First-principles data

formula & symmetry & system & theory & remark & result & lab value \\
\hline
trigonal Zn17MnW18N36 & P-3m1 & - & r2SCAN & - & density ρ 11.66 g/cm3; energy above the lowest-energy combination of other phases 35 meV atom⁻¹; cohesive energy 5.20 eV/atom & - \\
tetragonal Fe2CoAl4 & I4/mmm & - & r2SCAN & - & formation enthalpy -0.21 eV/atom & - \\
tetragonal Mn2Al & I4/mmm & no spin & r2SCAN+rVV10 & - & average volume per atom 11.2 Å^3/atom & - \\
Ba15MnHf16O48 & I4mm & - & PBEsol & the magnetic order is undecided & site magnetic moment (max.) 3.96 μ_B; saturation magnetic polarisation J_s 0.05 T; FM stabilisation energy against the most favourable competing order 0.0 meV per magnetic atom & - \\
(211)-oriented sodalite-type Ca4Al6O13 surface & - & - & r2SCAN+rVV10 & may be polar & surface energy σ 1.89 J/m² & - \\
SrLa4Si3O13 & P-3 & - & r2SCAN & - & shear modulus G 56 GPa; E-modulus 146 GPa & - \\
ZrTi2O6 & P1 & - & HSE06 & - & computed smallest valence-to-conduction band separation at the same k-point 4.38 eV & - \\
orthorhombic KTeF5 & Pbcm & - & r2SCAN+rVV10 & - & density ρ 3.78 g/cm3; energy above the lowest-energy combination of other phases -36 meV atom⁻¹; cohesive energy 3.73 eV/atom & density 3.55 g/cm³ (pycnometry in perfluorotetralin) \\
orthorhombic Sc3Se2S & Immm & - & PBEsol & - & shear modulus G 48 GPa; E-modulus 124 GPa & - \\
hexagonal ordered MoTe1.5Se0.5 & P63/mmc & - & r2SCAN+rVV10 & - & computed smallest valence-to-conduction band separation at the same k-point 0.97 eV & - \\
triclinic Bi12CoTa3O28 & P1 & - & r2SCAN & - & shear modulus G 53 GPa; E-modulus 136 GPa & - \\
Hf4ON & P21/c & (10-1) surface & r2SCAN & - & electron work function 3.80 eV & - \\
monoclinic NiGeSb & P21/c & - & r2SCAN & - & shear modulus G 55 GPa; E-modulus 142 GPa & - \\
Ba5Pd3 & C2/m & - & r2SCAN & - & formation enthalpy -0.44 eV/atom & - \\
(211)-oriented cubic Sc4Sb3 surface & I-43d & - & r2SCAN+rVV10 & - & surface energy σ 1.24 J/m² & - \\
triclinic Cs8K8Pb15RhCl48 & P-1 & - & r2SCAN+rVV10 & - & average volume per atom 32.1 Å^3/atom & - \\
rhombohedral KZrS2 & R-3m & - & r2SCAN+rVV10 & - & B_0 64 GPa & - \\
La4Sn3 & I-43d & - & r2SCAN+rVV10 & - & elongation ratio of the Wulff shape 1; Wulff shape flatness 1; ⟨γ⟩_Wulff 1.08 J/m²; formation energy of a 5 nm nanoparticle -0.665 eV/atom; sphericity of the Wulff shape 0.99; A({100})/A_total from the Wulff construction 11.3 % & - \\
monoclinic TiNb5C6 & C2/m & - & r2SCAN & - & B_0 304 GPa & - \\
cubic YHf3N4 & Pm-3m & - & r2SCAN+rVV10 & - & density ρ 11.64 g/cm3; energy above the lowest-energy combination of other phases 92 meV atom⁻¹; cohesive energy 7.39 eV/atom; N(E_F) 0.25 per eV per atom & - \\
Ho5Tl4 & P63/mcm & (0001) surface & r2SCAN & - & surface energy σ 1.06 J/m² & - \\
(150)-oriented orthorhombic FeSiB surface & Cmcm & - & r2SCAN & on (150), next to Fe & activation barrier E_a for dissociative adsorption of H2(g) calculated with the r2SCAN functional 0.62 eV; TS energy for H2 bond scission calculated with the r2SCAN meta-GGA 0.62 eV & - \\
orthorhombic Ti13In3 & Amm2 & - & r2SCAN & - & shear modulus G 35 GPa; E-modulus 95 GPa & - \\
InGeTe2 & R-3m & (11-26) surface & r2SCAN+rVV10 & - & surface energy σ 0.40 J/m² & - \\
trigonal SrGeTeO6 & P312 & - & derived from a search for surface states (r2SCAN) & - & semilocal E_g(surface)/E_g(bulk) 91 % & - \\
Ba4Zr3TiO12 & Im-3m & - & r2SCAN+rVV10 & - & density ρ 6.21 g/cm3; energy above the lowest-energy combination of other phases 9 meV atom⁻¹; cohesive energy 6.91 eV/atom & - \\
Fe3Pd4 & I4/mmm & (001) surface & RPBE & on (001), next to Pd & RPBE energy barrier for dissociative chemisorption of H2(g) 0.46 eV; transition-state energy E_TS for dissociative adsorption of H2 with the RPBE functional 0.46 eV & - \\
cubic SnS2 & Fd-3m & - & r2SCANh & - & average volume per atom 23.5 Å^3/atom & - \\
AlAs & - & - & r2SCAN+rVV10 & - & density ρ 3.73 g/cm3; energy above the lowest-energy combination of other phases -606 meV atom⁻¹; cohesive energy 4.01 eV/atom & density 3.76 g/cm³ (zincblende), cohesive energy 3.82 eV per atom (with the zero-point energy taken out) \\
orthorhombic Sc4As3S & Cmmm & - & RPBE & - & N adsorption energy (RPBE) 0.69 eV & - \\
LaAlSi2 & P-3m1 & (10-12) surface & r2SCAN & - & electron work function 3.47 eV & - \\
cubic Y15ScAu16 & Fm-3m & - & r2SCAN & - & formation enthalpy -0.91 eV/atom & - \\